{"compound": "GaNi4P", "space_group": "Pmc21, orthorhombic", "method": "DFT-r2SCAN", "shear elastic modulus [GPa]": 48, "Young's modulus [GPa]": 132}
{"compound": "chalcopyrite ZnGeAs2", "space_group": "I-42d", "method": "DFT-r2SCAN", "shear elastic modulus [GPa]": 44, "Young's modulus [GPa]": 109}
{"compound": "Zn2Ge3Ta2O13", "space_group": "P-1, triclinic", "method": "DFT-r2SCAN", "shear elastic modulus [GPa]": 78, "Young's modulus [GPa]": 206}
{"compound": "OsIr5La12O36", "space_group": "P-1, triclinic", "method": "DFT-r2SCAN", "shear elastic modulus [GPa]": 38, "Young's modulus [GPa]": 100}
{"compound": "RuMgB2", "space_group": "Pnma, orthorhombic", "method": "DFT-r2SCAN", "shear elastic modulus [GPa]": 89, "Young's modulus [GPa]": 231}
{"compound": "Ti4Mg3PbO12", "space_group": "Im-3, cubic", "method": "DFT-r2SCAN", "shear elastic modulus [GPa]": 120, "Young's modulus [GPa]": 302}
{"compound": "Cs5NiAs2", "space_group": "P-3m1", "method": "DFT-r2SCAN", "shear elastic modulus [GPa]": 4, "Young's modulus [GPa]": 11}
{"compound": "Nb8BeCa7F48", "space_group": "P1, triclinic", "method": "DFT-r2SCAN", "shear elastic modulus [GPa]": 13, "Young's modulus [GPa]": 25}
{"compound": "Tb2BaO4", "space_group": "P21/m, monoclinic", "method": "DFT-r2SCAN", "shear elastic modulus [GPa]": 61, "Young's modulus [GPa]": 157}
{"compound": "Al2FeAc3O9", "space_group": "P-3m1, trigonal", "method": "r²SCAN+U", "shear elastic modulus [GPa]": 123, "Young's modulus [GPa]": 304}
{"compound": "CsBa6Ru3Os2O18", "space_group": "P-3m1", "method": "DFT-PBEsol", "shear elastic modulus [GPa]": 38, "Young's modulus [GPa]": 97}
{"compound": "Ac3AsSe3", "space_group": "R3c, rhombohedral", "method": "DFT-r2SCAN", "shear elastic modulus [GPa]": 33, "Young's modulus [GPa]": 84}
{"compound": "Sc2Mg2Zr4Nb2Al9", "space_group": "P-6m2", "method": "DFT-r2SCAN", "shear elastic modulus [GPa]": 82, "Young's modulus [GPa]": 195}
{"compound": "Cu2PdO4", "space_group": "C2/m", "method": "DFT-r2SCAN", "shear elastic modulus [GPa]": 43, "Young's modulus [GPa]": 114}
{"compound": "Al2Ac", "space_group": "P6/mmm, hexagonal", "method": "DFT-PBEsol", "shear elastic modulus [GPa]": 45, "Young's modulus [GPa]": 108}
{"compound": "bixbyite-type samarium oxide", "method": "DFT-PBEsol", "shear elastic modulus [GPa]": 56, "Young's modulus [GPa]": 149, "lab value": "Young's modulus 183 GPa (cubic); Sm2O3 (C2/m): shear modulus 54.8 GPa (polycrystal, room-temperature moduli extrapolated linearly to zero porosity)"}
{"compound": "Ga13Rb3As10", "space_group": "Pm-3, cubic", "method": "DFT-r2SCAN", "shear elastic modulus [GPa]": 34, "Young's modulus [GPa]": 84}
{"compound": "Ta48Ge15Sb", "space_group": "P1, triclinic", "method": "DFT-r2SCAN", "shear elastic modulus [GPa]": 70, "Young's modulus [GPa]": 188}
{"compound": "Sc3KTe4", "space_group": "P-3m1, trigonal", "method": "r²SCAN+rVV10", "shear elastic modulus [GPa]": 26, "Young's modulus [GPa]": 66}
{"compound": "Ti2VO6", "space_group": "C2/m", "method": "r²SCAN+rVV10", "shear elastic modulus [GPa]": 60, "Young's modulus [GPa]": 164}
{"compound": "InNi4Yb", "space_group": "F-43m, cubic", "method": "DFT-r2SCAN", "shear elastic modulus [GPa]": 66, "Young's modulus [GPa]": 171}
{"compound": "Sr2TaN3", "space_group": "Cmcm", "method": "DFT-r2SCAN", "shear elastic modulus [GPa]": 43, "Young's modulus [GPa]": 114}
{"compound": "RuN2", "space_group": "Pnnm", "method": "DFT-r2SCAN", "shear elastic modulus [GPa]": 181, "Young's modulus [GPa]": 454}
{"compound": "Al3ZnMg8Ag4Te16", "space_group": "P1, triclinic", "method": "DFT-r2SCAN", "shear elastic modulus [GPa]": 12, "Young's modulus [GPa]": 32}